zinc-blende CdS (F-43m), +4.5% biaxial strain in the (001) plane, other dimensions held
functional: DFT-PBE
energy relative to the unstrained cell: 33.57 meV/atom
mean in-plane stress, positive in tension: 4.248 GPa

gamma-TiAl (P4/mmm), (001)-plane biaxial strain: +1.5%
functional: DFT-r2SCAN
resistivity at 300 K: 18 μΩ cm
experiment: unstrained TiAl (phase not stated): resistivity = 48.5 μΩ cm (fused sample)

hexagonal close-packed Na
functional: PBE+D4
volume: 37 Å³ per atom
experiment: volume = 37.81 Å³/atom (5 K, diffraction)

L21 ScCu2In
functional: DFT (LDA)
density of states within about 0.2 eV of the Fermi level: 0.356 states/eV per atom
mean Fermi velocity: 5.978 10⁵ m/s
shear modulus (Hill average): 54.49 GPa
Young's modulus (Hill average): 142.4 GPa
elastic constant C11: 160.7 GPa
elastic constant C12: 103.6 GPa

Sr2NH (R-3m), under uniaxial strain of +2.4% in the [11-20] direction
functional: DFT-PBEsol
calculated smallest direct gap: 1.749 eV

BeZnSe2 (R3m), (0001)-plane biaxial strain: +0.5%
functional: WC
energy relative to the unstrained cell: 0.319 meV/atom
mean in-plane stress, positive in tension: 0.725 GPa

TiWGe4 (P4/mmm)
functional: MACE-MPA-0 (machine-learned potential)
volume: 16 Å³ per atom

antifluorite Mg2Si, under uniaxial strain of -0.8% in the [111] direction
functional: B3LYP
calculated band gap: 1.2 eV
experiment: unstrained Mg2Si (antifluorite, Fm-3m): band gap = 0.77 eV (0 K)

α-LiAlO2, at p = 4.5 GPa
functional: DFT-PBEsol
lowest optical phonon at the zone centre (negative if imaginary): 279.1 cm⁻¹
mean lattice thermal conductivity at 300 K: 29.32 W/(m K)
lattice thermal conductivity across the c axis at 300 K: 37.99 W/(m K)
lattice thermal conductivity along the c axis at 300 K: 11.98 W/(m K)
mean lattice thermal conductivity at 300 K with a single isotope of each element: 30.82 W/(m K)
experiment: LiAlO2 (P41212) at ambient pressure: thermal conductivity = 13.5 W/(m K) (300 K, experimental value quoted from Ortiz et al.)

SnSi2 (I41/amd)
functional: GFN1-xTB (tight binding)
remark: doubtful: it relaxed to a cell whose proportions differ from the given one's by over 8%
volume: 18 Å³ per atom

SrCd2Sb2 (P-3m1)
functional: PET-OMAD-S (machine-learned potential)
remark: without LO-TO splitting
highest zone-center phonon frequency: 140 cm⁻¹

ordered CdS0.5Se0.5 (P-4m2), under uniaxial strain of +2% in the [001] direction
functional: DFT-PBEsol
remark: without LO-TO splitting
highest zone-center phonon frequency: 251 cm⁻¹

InP, ε = +2% along [111], all other strain components zero
functional: GFN1-xTB (tight binding)
remark: without LO-TO splitting
highest zone-center phonon frequency: 323 cm⁻¹
experiment: InP (F-43m): highest zone-centre phonon = 304 cm⁻¹ (at room temperature, by Raman scattering, on a single crystal)

rock-salt PbTe (Fm-3m)
functional: DFT-PBEsol
shear modulus (Hill average): 27.12 GPa
Young's modulus (Hill average): 67.77 GPa
elastic constant C11: 125.6 GPa
elastic constant C12: 4.73 GPa
elastic constant C44: 14.79 GPa
highest zone-centre vibration of the computed cell: 81.36 cm⁻¹
experiment: shear modulus = 23.1 GPa, Young's modulus = 58 GPa, C11 = 125.8 GPa (10 K, measured by Houston et al.), C12 = 7.64 GPa (altaite, 298 K), C44 = 13.43 GPa (rock salt, 300 K)

ZnO, (0001) biaxial strain, ε∥ = +1.6%, ε⊥ = 0
functional: DFT-PBEsol
hole mass (harmonic mean over directions): 0.372 m_e
energy relative to the unstrained cell: 5.656 meV/atom
mean in-plane stress, positive in tension: 4.934 GPa
experiment: unstrained ZnO (wurtzite, P63mc): hole mass = 0.59 m_e (single value)

VGeSi (P4/nmm)
functional: DFT-PBEsol
density of states within about 0.2 eV of the Fermi level: 0.415 states/eV per atom
shear modulus (Hill average): 121.9 GPa
Young's modulus (Hill average): 292.5 GPa
elastic constant C11: 244.3 GPa
elastic constant C12: 154.8 GPa
elastic constant C13: 83.85 GPa